Simulation summary

We ran r2SCAN on NaSnO(AsO4) (space group C2/c, #15) and found that its energy above the convex hull is 0.0 meV per atom, its cohesion energy is 4.43 eV per atom, its crystal density is 4.83 g cm⁻³ and its formation enthalpy with spin-orbit coupling is -1.746 eV per atom. We ran r2SCAN on TiPd4Pt (space group Cmmm, #65) and found that its DOS(EF) is 0.48 per eV per atom. When KPu4Cl12 (space group Im-3, #204) is calculated with r2SCAN+rVV10, the local magnetic moment on Pu is 4.91 μB. When Y2PdTe (space group Cmcm, #63) is calculated with r2SCAN+rVV10, the average Bader volume of Y is 16.8 Å^3, the average Bader volume of Pd is 30.5 Å^3 and the average Bader volume of Te is 38.7 Å^3. We ran r2SCAN+rVV10 on LaMg5Sb4 (space group P-3m1) and found that its DOS(EF) is 0.25 per eV per atom. When Mg4Au3Sn (space group R-3m) is calculated with r2SCAN, the mean Bader effective charge QB of Mg is 1.61 e, the mean Bader effective charge QB of Au is -1.76 e and the mean Bader effective charge QB of Sn is -1.15 e. We ran r2SCAN+rVV10 on PbS3 (space group P21/m, #11) and found that its electron effective mass at 4° from the c axis is 0.17 m_0, its electron m* (∥ b) is 0.24 m_0 and its effective electron mass at 4° to the a* axis is 0.91 m_0. When Ca2YTaN4 (space group P2/m, #10) is calculated with r2SCAN, the minimum Ta–N interatomic distance is 2.11 Å, the minimum Y–N interatomic distance is 2.34 Å and the minimum Ca–N interatomic distance is 2.42 Å. We ran r2SCAN on CaNiAgGe (space group P4/nmm, #129) and found that its DOS(EF) is 0.63 per eV per atom. We ran r2SCAN on Y3Ag2Ga9 (space group Immm, #71) and found that its Y 4d contribution to N(EF) in states per eV per Y atom is 0.85, its Ag 4d contribution to N(EF) in states per eV per Ag atom is 0.091, its Ga 4s contribution to N(EF) in states per eV per Ga atom is 0.068 and its Ga 4p contribution to N(EF) in states per eV per Ga atom is 0.23. When Zn(O2)Cl2 (space group P-1) is calculated with r2SCAN+rVV10, the magnetization M is 0.0 μB/atom. When SrCaCuF6 (space group C2/c, #15) is calculated with r2SCAN+U, the average Bader volume of Sr is 17.8 Å^3, the average Bader volume of Ca is 11.7 Å^3, the average Bader volume of Cu is 8.8 Å^3 and the average Bader volume of F is 16.6 Å^3. We ran r2SCAN on Y2AgZn7 (space group P-4m2, #115) and found that its wavelength of the dip in R(λ) is 390 nm and its reflectance R(λ_dip) is 38 %. When YMgRhSi2 (space group C2/m, #12) is calculated with r2SCAN, the electric field gradient Vzz at Rh is 4.75 ×10²¹ V/m² and the electric field gradient asymmetry η at the rhodium nucleus is 0.97. When Sr6Y2Ga4O15 (space group C2, #5) is calculated with r2SCAN, the me* (4° from c*) is 0.42 m_0, the electron m* (∥ b) is 0.43 m_0 and the electron effective mass along a direction 4° from [100] is 0.45 m_0. We ran r2SCAN on CaPd3P (space group P4/nmm, #129) and found that its Re(ε) at 633 nm is 1.1 and its ε″(633 nm) is 18. When Sc6Sn2P (space group P-62m, #189) is calculated with r2SCAN, the minimum Sc–P interatomic distance is 2.69 Å and the minimum Sc–Sn interatomic distance is 2.96 Å. We ran r2SCAN on Na3Mn3TaSe8 (space group R-3m, #166) and found that its calculated energy gap is 0.0 eV. When NbPd12Au3 (space group P4/mmm, #123) is calculated with r2SCAN, the calculated energy gap including spin-orbit interaction is 0.00 eV. We ran r2SCAN+rVV10 on Ba2Sc2Sb2As (space group I4/mmm) and found that its imaginary part of the interband dielectric function at 3 eV is 11 and its imaginary part of the interband dielectric function at 5 eV is 6.7. We ran r2SCAN+rVV10 on RaSrBiI (space group R3m) and found that its ΔEf is -1.5 eV per atom. We ran r2SCAN on Ti4PtC2 (space group Cmcm, #63) and found that its mean imaginary part of the interband dielectric function from 800 to 2500 nm is 38. When Ba6CmO8 (space group Fm-3m) is calculated with r2SCAN, the effective mass of electrons is 3.80 m_0. When BaPdBi2 (space group Cmmm, #65) is calculated with r2SCAN+rVV10, the unscreened plasma energy of the conduction electrons is 2.54 eV, the energy of the lowest plasmon mode is 10.18 eV, the plasmonic figure of merit −ε′/ε″ at 633 nm is 0.05, the solar absorptance αs (opaque) is 48 %, the T_vis of a 10 nm film is 34 % and the bandwidth of hyperbolic dispersion is 0.00 eV. When BaCaAu2Sn2 (space group P-3m1) is calculated with r2SCAN, the reflectivity for light of wavelength 450 nm is 47 %, the reflectivity for light of wavelength 550 nm is 51 %, the reflectivity for light of wavelength 633 nm is 47 % and the reflectivity for light of wavelength 650 nm is 45 %. When Li5SiN3 (space group C2/c, #15) is calculated with r2SCAN + spin-orbit coupling, the valence-band spin splitting is 0.00 meV, the coefficient α of the SOC-induced valence-band spin splitting is 0.00 eV Å, the spin splitting of the conduction band is 0.00 meV and the linear spin-splitting coefficient of the conduction band is 0.00 eV Å. We ran r2SCAN shifted to the HSE06 gap on KAg2F4 (space group C2/c, #15) and found that its photon energy at which the direct absorption coefficient reaches 10 μm⁻¹ is 1.73 eV and its ideal PCE at 0.5 μm absorber thickness (direct transitions only) is 24.3 %. We ran HSE06 on LaRhN3 (space group Cmmm, #65) and found that its calculated energy gap is 0.0 eV. Experiment gives Mn3V2O8 (Cmce) an ordered moment of 3.9 μB (for Mn, 3.04 K, neutron powder diffraction). When Mn3V2O8 (space group Cmce) is calculated with HSE06, the magnitude of the largest Mn magnetic moment within atomic spheres is 4.18 μB. We ran r2SCAN+rVV10 on C6HF3N4 (space group P212121) and found that its mean Bader effective charge QB of C is 1.07 e, its mean Bader effective charge QB of H is 0.56 e, its mean Bader effective charge QB of N is -1.24 e and its mean Bader effective charge QB of F is -0.67 e. We ran r2SCAN on LaGa2Sn (space group P4/mmm, #123) and found that its imaginary part of the interband dielectric function at 0.5 eV is 60, its imaginary part of the interband dielectric function at 0.75 eV is 46, its imaginary part of the interband dielectric function at 1 eV is 36, its imaginary part of the interband dielectric function at 1.25 eV is 39, its imaginary part of the interband dielectric function at 1.5 eV is 38 and its imaginary part of the interband dielectric function at 2 eV is 25. When Rh2HfSi (space group Cmcm) is calculated with r2SCAN, the Rh 4d contribution to N(EF) in states per eV per Rh atom is 0.47, the Hf 5d contribution to N(EF) in states per eV per Hf atom is 0.58 and the Si 3p contribution to N(EF) in states per eV per Si atom is 0.24.